Computed values

| compound | symmetry | system | experiment | theory | remark | result |
|---|---|---|---|---|---|---|
| RbNaTa₄O₁₂ | F4̄3m | - | - | MACE-MPA-0 (machine-learned potential) | - | volume 17 Å³/atom |
| rocksalt gallium arsenide | Fm3̄m | - | GaAs (F-43m): bulk modulus 74.8 GPa | DFT (LDA) | - | bulk modulus 83 GPa |
| TiMoSe₂Te₂ | P6̄m2 | antimony substituting for selenium, (0001) biaxial strain ε∥ = -0.8% (ordered-cell indexing), 1 of 8 sublattice sites | - | PET-MAD-S 1.6 (machine-learned potential) | doubtful: it includes the strain energy of another functional's geometry | substitution energy 1.6 eV |
| Al2NP | P3m1 | neutral P vacancy, 36-atom cell | - | PBE+D4 | - | net spin moment of the cell 0.926 μB; largest spin moment on one atom 0.542 μB |
| WSSe | R3m | two-dimensional crystal, 1-layer | - | PET-MAD-S 1.6 (machine-learned potential) | doubtful: it includes the strain energy of another functional's geometry | formation energy -0.8 eV/atom |
| Si₂GeO₆ | C2 | neutral missing silicon atom, 36-atom host supercell | - | DFT (PBE) | - | mean outward shift of the defect site's first shell of neighbours -0.056 Å; largest shift of a host atom 0.525 Å |
| CaMgH₄ | P2₁/m | - | - | DFT (LDA) | - | calculated smallest direct gap 3.105 eV |
| RuCuAl | Fmmm | neutral missing copper atom, 24-atom host supercell | - | r2SCAN+SOC | - | density of states within about 0.4 eV of the Fermi level 0.618 states/eV per atom |
| KAu4SnGe | Ima2 | - | - | DFT (PBE) | - | density 10.21 g/cm³; mean distance to the nearest neighbour 2.819 Å; lattice constant a 8.203 Å; lattice constant b 9.006 Å; lattice constant c 8.966 Å; mean distance from Sn to its 8 nearest neighbours 2.943 Å |
| ZrTiAl₂Sb₂ | F222 | arsenic substituting for antimony, x_As = 25% | - | DFT (PBE) | - | density of states within about 0.4 eV of the Fermi level 0.475 states/eV per atom |
| α-PbO2-type germanium dioxide | - | (001) surface, film 9.6 angstroms in thickness | - | SCAN | doubtful: it includes the strain energy of another functional's geometry | surface energy 1.7 J/m2 |
| MgCuAl2 | Cmcm | (001) surface, 14.2 Å film | - | DFT (PBE) | - | work function 4.3 eV |
| chalcopyrite-type zinc germanium phosphide | - | - | band gap 2.2 eV | DFT (LDA) | - | calculated band gap 1.1 eV |
| Bi4Sb4SeS5Te6 | Pm | - | - | PBE+D3(BJ) | - | mean electron effective mass 0.23 m_e |
| InGaO₃ II | - | - | InGaO3 (β-Ga2O3 type, C2/m): band gap 3.3 eV (approximate) | HSE06@PBE | - | calculated smallest direct gap 3.411 eV |
| GeSi₂N₄ | P2₁/m | - | - | CHGNet 0.3.0 (machine-learned potential) | - | volume 11 Å³/atom |
| Ga2PAs | P3m1 | - | - | DFT (r2SCAN) | doubtful: it includes the strain energy of another functional's geometry | formation energy -0.5 eV/atom |
| Os₃RuP₈ | C2/m | - | - | DFT (PBEsol) | - | hole mass (harmonic mean over directions) 0.409 m_e; shear modulus (Hill average) 160.0 GPa; Young's modulus (Hill average) 387.2 GPa; highest zone-centre vibration of the computed cell 531.3 cm⁻¹; energy of mixing from RuP2 and OsP2 in the Pnnm structure -0.963 meV/atom; Poisson's ratio (Hill average) 0.210 |
| ordered CdS₀.₇₅Se₀.₂₅ | Cm | (010) surface, film 10.6 angstroms in thickness | - | DFT (LDA) | doubtful: it includes the strain energy of another functional's geometry | surface energy 0.4 J/m2 |
| HfSi₃O₈ | P2 | neutral missing silicon atom (site 3 of 3), 24-atom host supercell | - | WC | - | net spin moment of the cell 4 μB; largest spin moment on one atom 0.415 μB |
| GaAl₂ | Immm | (001) surface, film 13.0 angstroms in thickness | - | DFT (PBE) | - | density of states within about 0.2 eV of the Fermi level 0.474 states/eV per atom |
| SnPtS₄ | C2/m | two-dimensional crystal, 1-layer | - | PET-OMat-S (machine-learned potential) | doubtful: it includes the strain energy of another functional's geometry | formation energy -0.4 eV/atom |
| ordered PdTe₀.₅S₁.₅ | P2₁ | (001) surface, film 12.4 angstroms in thickness | - | DFT (r2SCAN) | doubtful: it includes the strain energy of another functional's geometry | surface energy -0.2 J/m2 |
| rocksalt tin selenide | - | (110) surface, film 10.6 angstroms in thickness | - | DFT (PBE) | doubtful: it includes the strain energy of another functional's geometry | surface energy 0.4 J/m2 |